Computed values

Formula  Space group  System  experiment  Method  Remark  Result
AuInSnTe4  I-4, tetragonal  constrained to the AgInSnTe4 lattice  -  HSE  -  computed smallest direct gap 0.931 eV; hole mass (harmonic mean over directions) 0.191 m_e
GdNi2P2  I4/mmm  +1.6% uniaxial strain along [100], other dimensions held  -  r²SCAN  -  net magnetic moment 1.39 μB/atom
Ti2PtNiSi2  R3m  -  -  PET-OMat-S+D3(BJ) (machine-learned potential)  -  lowest optical phonon at the zone centre (negative if imaginary) 124.7 cm⁻¹
Y5Pb2O12  C2/m  -  -  AM05  -  density of states within about 0.4 eV of the Fermi level 0.801 states/eV per atom
KInS2  Pccn  on the lattice of AgInS2  -  HSE  doubtful: a control may not isolate what it is meant to, or may not be quite as described  onset of strong absorption (10 per μm) 3.635 eV; reflectance at 589 nm 16.02 %; refractive index at 589 nm 2.335; extinction coefficient at 589 nm 0.000; refractive index at 193 nm 2.245; extinction coefficient at 193 nm 1.448
Ti2VS3Se3  Cm, monoclinic  -  -  r2SCAN+D3(BJ)  -  net magnetic moment 0.14 μB/atom
InGa2AlSb4  P-42m  -  -  PET-MAD-S 1.6 (machine-learned potential)  -  elastic constant C44 32.11 GPa; Poisson's ratio (Hill average) 0.275; Vickers hardness (empirical estimate) 3.726 GPa; longitudinal speed of sound in a polycrystal 3.901 km/s; transverse speed of sound in a polycrystal 2.175 km/s; elastic Debye temperature 230.6 K
HfZrCo2Zn2  Amm2  -  -  DFT-LDA  -  density of states within about 0.2 eV of the Fermi level 0.564 states/eV per atom
InGa4AlN6  Pmm2, orthorhombic  -  -  HSE  -  computed smallest direct gap 2.591 eV; median energy of the optical transitions 9.039 eV
Ru3AlCo3  R3m, rhombohedral  -  -  PBEsol+DMFT  not the ground state  largest lasting moment of a d shell in the paramagnet 0.767 μB; largest instantaneous moment of a d shell 1.648 μB; mass enhancement of the quasiparticles 1.811
VPt2S2Se4  P3m1, trigonal  collinear AFM, moments changing sign from one (0001) plane to the next  -  rev-vdW-DF2  -  net magnetic moment 0.00 μB/atom
Fr9Bi2Sb  Immm  -2.25% biaxial strain in the (010) plane  -  HSE  -  computed smallest direct gap 0.467 eV; energy relative to the unstrained cell 0.978 meV/atom; mean in-plane stress, positive in tension -0.126 GPa
In3IrO  R-3c, rhombohedral  -  -  GGA-PBEsol  -  volume 17.4 Å³/atom
C20H16Br2  P-1  -  volume = 10.60 Å³/atom (133 K, diffraction)  r2SCAN+D3(BJ)  -  volume 10.2 Å³/atom
Sc2CuIn3  P3m1, trigonal  -  -  HSE  -  formation energy -0.40 eV/atom
1T-TaS2  P-3m1  -0.75% uniaxial strain along [11-20]  -  r2SCAN+D3(BJ)  -  computed band gap 0.00 eV
Fr2PtF5  P4/mmm, tetragonal  -  -  GGA-PBEsol  doubtful: the k-mesh, or the interpolation on it, may be too coarse  reflectance at 589 nm 0.394 %; refractive index at 589 nm 0.895; extinction coefficient at 589 nm 0.056
YScCTe  P6_3mc, hexagonal  constrained to the YScCSe lattice  -  PET-OMAD-S (machine-learned potential)  -  shear modulus (Hill average) 85.41 GPa; Young's modulus (Hill average) 213.0 GPa; elastic constant C11 221.7 GPa; elastic constant C12 74.50 GPa; elastic constant C13 107.6 GPa; elastic constant C33 251.0 GPa
face-centered cubic Ir  -  under biaxial strain of +1.5% in the (110) plane  unstrained Ir (Fm-3m): density = 22.5 g/cm³ (given as specific gravity)  r²SCAN  -  density 21.85 g/cm³; mean distance to the nearest neighbour 2.702 Å; shortest distance from Ir to its first shell of neighbours 2.702 Å; longest distance from Ir to its first shell of neighbours 2.765 Å; strain normal to the (110) plane -0.808 %
Cu5NiAl6  Cmmm, orthorhombic  -  -  r²SCAN  -  volume 12.6 Å³/atom
In2TeSe  P3m1, trigonal  P3m1 ordering, 17% unlike pairs  -  PET-MAD-S 1.6+D3(BJ) (machine-learned potential)  -  bulk modulus 27 GPa
YCu3B2  P6/mmm  -  -  SevenNet-0 (machine-learned potential)  -  bulk modulus 188 GPa
SrAg2Sn2  P4/nmm, tetragonal  -  -  HSEsol  doubtful  density of states within about 0.2 eV of the Fermi level 0.426 states/eV per atom
Ca3HfTiO7  I4mm, tetragonal  -  -  HSE  -  mean electron effective mass 0.67 m_e